First-principles data

Compound  Space group  Case  Theory  Remark  Result  expt.
BaSrZr2O6  I-42m  (100) surface, 8.7 Å film  TPSS  -  electron affinity 2.00 eV  -
Pt4SSe6Te  Cm, no. 8  neutral V(Se) defect (site 4 of 6), 24-atom cell  HSE06  -  density of states within about 0.4 eV of the Fermi level 0.210 states/eV per atom  -
M-type yttrium tantalate  -  -  HSE06  -  calculated widest gap near the Fermi level 5.704 eV; calculated gap between filled and empty levels 5.704 eV  optical gap = 5.0 eV (single crystal, absorption edge from Tauc plots of polarized transmittance)
Sr2Ca2Mg2P2BiSb  Cm, no. 8  -  r2SCAN  -  hole mass (harmonic mean over directions) 0.411 m_e; energy of mixing from SrCaMgPSb and SrCaMgPBi in the Cmc21 structure 0.634 meV/atom  -
Ta10Ge7  P-31m, no. 162  -  PET-MAD-S 1.6 (machine-learned potential)  -  shear modulus (Hill average) 88.94 GPa; Young's modulus (Hill average) 226.7 GPa; elastic constant C11 304.3 GPa; elastic constant C12 121.2 GPa; elastic constant C13 90.63 GPa; elastic constant C33 294.3 GPa  -
CoSb2O3Br2  -  Pb(Sb) defect in a sheet, 25% Pb  HSE06  not the ground state; doubtful  electron affinity 5.00 eV  -
TiHf2NbC4  R3m, no. 160  -  AM05  doubtful: it includes the strain energy of another functional's geometry  formation energy -0.91 eV per atom  -
SnGeSe3  P21/c, no. 14  sheet, 2 layers  HISS  -  electron affinity 3.87 eV  -
TcCl3  R-3m  -  r²SCAN+rVV10  -  formation energy -0.98 eV per atom  -
Mn4GaGe  Cmcm, no. 63  -  optPBE-vdW  -  calculated band gap 0.00 eV  -
Li3TaNb2Co3Al3  Cc, no. 9  -  PBEsol  -  shear modulus (Hill average) 84.84 GPa; Young's modulus (Hill average) 210.9 GPa; Poisson's ratio (Hill average) 0.243; longitudinal speed of sound in a polycrystal 6.094 km/s; transverse speed of sound in a polycrystal 3.550 km/s; elastic Debye temperature 495.3 K  -
L12 Ni3Sn  -  neutral Sn(Ni) defect, 32-atom cell  PBEsol  -  density of states within about 0.4 eV of the Fermi level 0.550 states/eV per atom  -
Sr3MnN3  P63/m  (0001) surface, 5.2 Å film  MACE-MPA-0 (machine-learned potential)  -  surface energy 0.52 J/m²  -
Rh6CoPt2  -  (100) film, about 11 Å thick (on the ordered crystal's own axes), with Ru for the outermost Rh  HISS  -  density of states within about 0.2 eV of the Fermi level 0.432 states/eV per atom; spin polarisation near the Fermi level 2.35 %; largest spin moment on one atom 2.633 μB  -
Mg3Sc3Pd2Au(10-10) slab  P-62m, no. 189  18.7 Å film  PBEsol  -  work function 3.46 eV  -
Tl2Pd3Se4  Fmmm, no. 69  -  PET-OMat-S (machine-learned potential)  -  formation energy -0.39 eV per atom  -
Ta3W3C2N4  P3m1, no. 156  Cl(N) defect (site 3 of 4), 1 in 16  rev-vdW-DF2  doubtful: it includes the strain energy of another functional's geometry  substitution energy 6.19 eV  -
Ti3Mo2Ni  P4/mmm, no. 123  neutral V(Ni) defect, 24-atom cell, from the pure elements  HSE06  doubtful: it includes the strain energy of another functional's geometry  formation energy 2.33 eV  -
CaSn2Te3(10-10) slab  P-3m1, no. 164  3.9 Å film  r2SCAN  -  electron affinity 4.12 eV  -
A15 Nb3Te  -  B(Te) defect, 1 in 8  HSE12s  -  density of states within about 0.4 eV of the Fermi level 0.373 states/eV per atom  -
GeS2 (germanium disulfide)  P42/nmc, no. 137  Bi(Ge) defect, 1 in 8  r²SCAN+rVV10  doubtful: it includes the strain energy of another functional's geometry  substitution energy 1.74 eV  -
Sr3Ga3Al2  P21/m, no. 11  neutral Sr(i) defect, 32-atom cell  HSE06  -  density of states within about 0.4 eV of the Fermi level 0.256 states/eV per atom  -
Ta3Nb2W5  P2/m, no. 10  neutral Nb(W) defect (next to 2 Nb, 2 Ta and 4 W), 40-atom cell  r2SCAN  -  density of states within about 0.4 eV of the Fermi level 0.786 states/eV per atom  -
V7Sn  I4/mmm  (100) surface, 8.5 Å film  PBEsol  -  surface energy 2.41 J/m²  -
CaMgPO4F  C2/c  neutral Ca vacancy, 32-atom cell  HSE06  -  calculated widest gap near the Fermi level 6.452 eV; calculated gap between filled and empty levels 0.694 eV; net spin moment of the cell 2 μB; largest spin moment on one atom 0.388 μB  -
Zr4Zn2O  P-1, no. 2  -  r2SCAN  -  density of states within about 0.4 eV of the Fermi level 0.731 states/eV per atom  -
LaYNiCu(110) slab  Amm2, no. 38  8.5 Å film  r²SCAN+rVV10  -  calculated band gap 0.00 eV  -
Hf5CN4(001) slab  I4/mmm, no. 139  11.3 Å film  r²SCAN+SOC  -  density of states within about 0.2 eV of the Fermi level 0.330 states/eV per atom  -
MnFe2Ni(110) slab  P4mm, no. 99  5.2 Å film  PBEsol  -  surface energy 3.15 J/m²  -
CaSc4Ni5(110) slab  P4/mmm, no. 123  9.0 Å film  vdW-DF3-opt2  doubtful: it includes the strain energy of another functional's geometry  surface energy 1.37 J/m²  -
La14InAl  P4/mmm, no. 123  neutral In(i) defect, 32-atom cell, from the pure elements  PET-OMAD-S (machine-learned potential)  -  formation energy -0.66 eV  -
ZrSnS4  C2/m, no. 12  sheet, 1 layer  rVV10  -  ionization potential 6.78 eV  -